First-principles data

We ran rVV10 on an atomically thin sheet of CaMgP$_{2}$Se$_{6}$ (R3) (3-layer slab) and found that its energy of cleavage is 0.33 J m-2.

We ran BEEF-vdW on CuAgGeS$_{3}$ (P1) (remark: doubtful: it includes the strain energy of another functional's geometry) and found that its E$_{f}$ is -0.30 eV atom⁻¹.

When RhPt$_{8}$ (I4/mmm) is calculated with vdW-DF-C09 (remark: doubtful: it includes the strain energy of another functional's geometry), the E$_{f}$ is 0.00 eV atom⁻¹.

We ran DFT-HSE06 on Mg3La2Pd2 (C2/m) and found that its density of states N(E) averaged over approximately E$_{F}$ ± 0.2 eV is 0.490 states/eV per atom.

When SiO2 (R32) is calculated with HSE06@PBE, the calculated E$_{g}$^dir is 7.522 eV. Experimentally, SiO2 (P42/mnm) has an optical gap of 8.75 eV (single crystal, 290 K, optical absorption threshold).

When an Au-for-Cd substitution (Au$_{Cd}$) in α-Cs$_{2}$CdI$_{4}$ (1/4 substitution) is calculated with DFT-HSE06 (remark: doubtful: it includes the strain energy of another functional's geometry), the ΔE$_{sub}$ is 2.88 eV.

We ran r2SCAN+D3(BJ)-ATM on a neutral Zr vacancy (V$_{Zr}$) (site 3 of 3) in HfZr$_{5}$N$_{6}$ (P$\bar{6}$m2) (supercell of 48 atoms) and found that its density of states N(E) averaged over approximately E$_{F}$ ± 0.4 eV is 0.249 states/eV per atom.

When Sc substituting for In (site 2 of 2) in La9In3O2 (P-3m1) (1 in 6) is calculated with DFT-PBEsol, the ΔE$_{sub}$ is 1.78 eV.

We ran DFT-PBEsol on CaMnFeC2 (Fdd2) and found that its ρ is 5.252 g/cm³, its mean distance to the closest neighbouring atom is 2.039 Å, its unit cell dimension a is 5.874 Å, its b is 8.280 Å, its c is 9.095 Å and its Fe–neighbour distance averaged over the 4 closest atoms is 1.918 Å.

We ran HSE06+D3 on an atomically thin sheet of LiCN$_{4}$H$_{2}$O (P$\bar{1}$) (2-layer slab) and found that its calculated E$_{g}$^dir is 5.750 eV.

We ran N12 on Zr substituting for Lu in Lu2MoO6 (I-42m) (1 in 8) and found that its net spin magnetic moment per cell is 1 Bohr magnetons and its maximum local spin moment is 0.586 Bohr magnetons.

We ran r2SCAN+SOC on a neutral Al interstitial in Zr3AlS (Cmcm) (30-atom cell) and found that its density of states N(E) averaged over approximately E$_{F}$ ± 0.4 eV is 0.570 states/eV per atom.

When Sr$_{4}$AgAu$_{3}$Bi$_{4}$ (P$\bar{4}$3m) is calculated with r2SCAN+rVV10, the E$_{f}$ is -0.75 eV atom⁻¹.

When K5Rb3Th2Se8 (P1) is calculated with DFT-PBEsol, the m$_{e}$* is 0.43 m_0.

We ran r2SCAN+D3(BJ)-ATM on LiRuO$_{3}$ (Pnma) and found that its calculated VBM–CBM gap is 0.00 eV.

When a (100)-oriented ScSnTe surface (P4/nmm) (10.1 Å thick) is calculated with DFT-r2SCAN, the density of states N(E) averaged over approximately E$_{F}$ ± 0.2 eV is 0.548 states/eV per atom.

When a (110)-oriented Ba$_{5}$Ga surface (P4/mmm) (11.7 Å thick) is calculated with DFT-r2SCAN, the specific surface energy is 0.35 J m-2.

When SrTcO$_{3}$ (C2/m) is calculated with DFT (LDA) (remark: doubtful: it includes the strain energy of another functional's geometry), the E$_{f}$ is -2.41 eV atom⁻¹.

We ran BEEF-vdW on ordered Ba$_{0.5}$Sr$_{1.5}$HfSe$_{4}$ (Pm) (remark: doubtful: it includes the strain energy of another functional's geometry) and found that its E$_{f}$ is -1.70 eV atom⁻¹.

When the (11-20) surface of Ba2H3I (P-3m1) (11.1 Å film) is calculated with DFT-HSE06, the calculated VBM–CBM gap is 3.28 eV.

When Rh$_{3}$Cu (I4/mmm) is calculated with DFT-r2SCAN, the density of states N(E) averaged over approximately E$_{F}$ ± 0.2 eV is 1.427 states/eV per atom.

We ran DFT-HSE06 on Ca$_{6}$TiO$_{8}$ (Fm$\bar{3}$m) and found that its calculated largest gap near E$_{F}$ is 5.236 eV and its calculated electronic gap between occupied and empty levels is 5.236 eV.

When Ba2AuCu (Amm2) is calculated with DFT-r2SCAN, the cell volume per atom is 33.2 Å3/atom.

We ran DFT-r2SCAN on Nb substituting for Hf in HfZr3N4 (P-6m2) (1 in 4) and found that its unit cell dimension a is 3.165 Å, its c is 10.95 Å, its mean dopant-site bond length (CN = 6) is 2.259 Å and its volumetric strain based on volume per atom is -0.600 %.

We ran DFT-PBEsol on the (100) surface of ScPdAuAg (I-4m2) (6.0 Å film) and found that its calculated VBM–CBM gap is 0.00 eV.

When an Al-for-Ni substitution (Al$_{Ni}$) in NiF$_{2}$ (Cmmm) (1/8 substitution) is calculated with DFT-PBEsol (remark: doubtful: it relaxed to a cell whose proportions differ from the given one's by over 8%), the net spin magnetic moment per cell is 1.683 Bohr magnetons and the maximum local spin moment is 1.564 Bohr magnetons.

When PbO$_{2}$ (Pnma) is calculated with OFR2, the density of states N(E) averaged over approximately E$_{F}$ ± 0.4 eV is 0.575 states/eV per atom.

When a neutral Br vacancy (V$_{Br}$) (site 1 of 2) in CaIn$_{2}$PbBr$_{6}$ (R3) (supercell of 30 atoms) is calculated with r2SCANh, the calculated largest gap near E$_{F}$ is 1.789 eV, the calculated electronic gap between occupied and empty levels is 1.407 eV, the net spin magnetic moment per cell is 1 Bohr magnetons and the maximum local spin moment is 0.228 Bohr magnetons.

When a neutral Ni vacancy (V$_{Ni}$) (10-fold site) in TiNi$_{12}$ (I4/mmm) (in the titanium-rich limit, using a cell of 26 atoms) is calculated with DFT-PBEsol, the formation energy E$_{f}$ is 1.11 eV.

We ran r2SCAN+SOC on a Pb-for-Bi substitution (Pb$_{Bi}$) in Pd$_{6}$ZnBi (P4/mmm) (1/4 substitution) (remark: doubtful: it includes the strain energy of another functional's geometry) and found that its ΔE$_{sub}$ is -0.13 eV.

We ran DFT-r2SCAN on CoPdZn$_{2}$ (P4/mmm) and found that its unit cell dimension a is 2.928 Å, its c is 5.907 Å, its ρ is 9.707 g/cm³, its mean distance to the closest neighbouring atom is 2.508 Å and its separation of the closest pair of atoms is 2.470 Å.

We ran DFT-r2SCAN on a (11$\bar{2}$0)-oriented NaInSe$_{2}$ surface (R$\bar{3}$m) (7.9 Å thick) and found that its calculated VBM–CBM gap is 2.31 eV.